Compound; Symmetry; Case; Theory; Volume [Å³ per atom]; experiment
L12 Pt3Sn; Pm-3m; uniaxial strain ∥ [111]: -2%; AM05; 16; unstrained Pt3Sn (Pm-3m): volume 16.00 Å³/atom (diffraction)
ζ′-Au5Sn; -; under biaxial strain of -4.5% in the (11-20) plane; r2SCAN meta-GGA; 19; unstrained Au5Sn (R32): volume 17.88 Å³/atom (diffraction)
D022 NbPd3; -; under biaxial strain of +3% in the (110) plane; DFT (PBEsol); 16; unstrained NbPd3 (I4/mmm): volume 14.90 Å³/atom (diffraction)
Mg3Hg3Se4Te2; P3m1; at 1 GPa; WC; 29; -